Calculated properties

PET-OMAD-S (machine-learned potential) run on hcp copper [P6₃/mmc, #194], at 9 GPa (remark: without LO-TO splitting) finished: highest zone-center phonon frequency = 289 cm⁻¹
PBE+D3(BJ) run on AgH4SbO4 [P2/m], on the lattice of AgH4AsO4 finished: calculated smallest direct gap = 1.604 eV
optB88-vdW run on S2 Se1 Sn4 Te1 [Pm, #6] (remark: doubtful: it includes the strain energy of another functional's geometry) finished: formation energy = -0.5 eV per atom
GGA-PBE run on Co9 Nb1 Ta1 Ti1 [Amm2, #38] finished: formation energy = -0.2 eV per atom
GGA-PBE run on B1 indium nitride finished: density of states within about 0.2 eV of the Fermi level = 0.025 states/eV per atom, shear modulus (Hill average) = 93.83 GPa, Young's modulus (Hill average) = 234.3 GPa, elastic constant C11 = 247.7 GPa, elastic constant C12 = 109.3 GPa, elastic constant C44 = 115.1 GPa
DFT-LDA run on Mo5 Ta1 [P2/m, #10] finished: density of states within about 0.2 eV of the Fermi level = 0.513 states/eV per atom
SevenNet-0 (machine-learned potential) run on MnP-type nickel germanide, +4.5% shear strain between [001] and [100] finished: energy relative to the unstrained cell = 4.830 meV/atom, shear stress = 2.526 GPa
GGA-PBEsol run on Al1 I3 P3 Pt4 Tl1 [P3m1, #156], -3% uniaxial strain along [0001] finished: lattice constant a = 7.402 Å, lattice constant c = 5.346 Å, density = 9.723 g/cm³, mean distance to the nearest neighbour = 2.513 Å, shortest distance from Tl to its first shell of neighbours = 2.877 Å, longest distance from Tl to its first shell of neighbours = 2.954 Å
HSE run on Co1 Si1 V1 [F4̄3m, #216] finished: calculated smallest direct gap = 1.935 eV
GW (G₀W₀@PBE) run on Tl₃TaSe₄ (thallium tantalum selenide) [I4̄3m, #217] finished: calculated smallest direct gap = 2.954 eV
GGA-PBE run on InGaSe3 [R-3c], on the lattice of InAlSe3 finished: calculated band gap = 0.0 eV
GGA-PBEsol run on ordered Si₁.₅Ge₁.₅N₄ [Cc, #9], +5.4% shear strain between [001] and [010] (remark: doubtful) finished: hole mass (harmonic mean over directions) = 1.490 m_e
rev-vdW-DF2 run on ZnGeN₂ (zinc germanium nitride) [P6̄m2, #187] finished: volume = 13 Å³ per atom [measured: ZnGeN2 (Pna21): volume = 11.40 Å³/atom (diffraction)]
GGA-PBE run on NaTi2O3 [P-3m1], -1.2% uniaxial strain along [11-20] finished: volume = 10 Å³ per atom
SevenNet-l3i5 (machine-learned potential) run on ordered In₀.₅Al₀.₅Sb [P3m1, #156] finished: formation energy = -0.1 eV per atom
GGA-PBEsol run on In1 N2 Y1 [R3̄m, #166] finished: bulk modulus = 172 GPa
PET-OMat-S (machine-learned potential) run on KAuO₂ (potassium aurate) [Cmcm, #63] finished: volume = 21 Å³ per atom [measured: KAuO2 (Pmmm): volume = 15.75 Å³/atom (diffraction)]
GGA-PBEsol run on NaAg2Br2I [P3m1], +3% biaxial strain in the (11-20) plane finished: calculated band gap = 1.1 eV
PBE+D3 run on β-potassium carbonate [C2/c, #15], +1.5% uniaxial strain along [010] finished: mean electron effective mass = 0.60 electron masses
PBE+D3 run on Bi1 Br6 Cs2 Li1 [Fm3̄m, #225] finished: mean electron effective mass = 0.49 electron masses
GGA-PBE run on Ge1 O4 Ti1 [Cmmm, #65] finished: lowest optical phonon at the zone centre (negative if imaginary) = 66.50 cm⁻¹
SCAN run on Al5 In1 N6 [P3m1, #156] finished: calculated band gap = 1.8 eV
MACE-MPA-0 (machine-learned potential) run on beta-tin nitride [P6₃/m, #176] (remark: without LO-TO splitting) finished: highest zone-center phonon frequency = 705 cm⁻¹
GGA-PBE run on Ni3 Pt1 [C2/m, #12], +1% uniaxial strain along [010] finished: longest distance from Ni to its first shell of neighbours = 2.792 Å, mean transverse strain = -0.361 %